LaLuY₂O₆ (No. 6) | SevenNet-l3i5 (machine-learned potential) | compression modulus 128 GPa
Ti2Cu (I4/mmm), (100) surface, 5.8 Å film | r²SCAN | nearest-neighbor distance averaged over all atoms 2.679 Å | separation of the film's two opposite outermost atomic planes 4.306 Å | minimum distance between any two atoms 2.644 Å
alpha-LiGaO₂(112̄0) surface, 8.7 Å thin film | r2SCAN+D3(BJ) | ionization potential (IP) 6.17 eV
rock-salt NaBr (Fm-3m), (110) surface, 4.2 Å film | HSE06@PBE | electron affinity 2.05 eV [lab value: NaBr (Fm-3m): electron affinity = 0.4 eV (experimental parameter quoted from the review by Poole et al.)]
InAlSb2 (P3m1), (11-20) surface, 11.2 Å film | HSE06@PBE | calculated min. direct gap 1.690 eV
A-type La₂O₃, N_{O} defect (6-fold site), +1.5% (0001) epitaxial strain, dopant fraction 1/18 | PBEsol (remark: doubtful) | maximum site-projected spin moment 0.277 μ_B
ordered Sn₀.₂Ge₀.₈S₀.₂Te₀.₈(112̄0) surface (No. 160), 4.2 Å thin film | HSE06 | calculated min. direct gap 1.117 eV
Ta₂W₂Mo(0 1 0) surface (No. 8), 4.5 Å thin film | PET-OMat-S (machine-learned potential) | surface energy γ 2.72 J/m²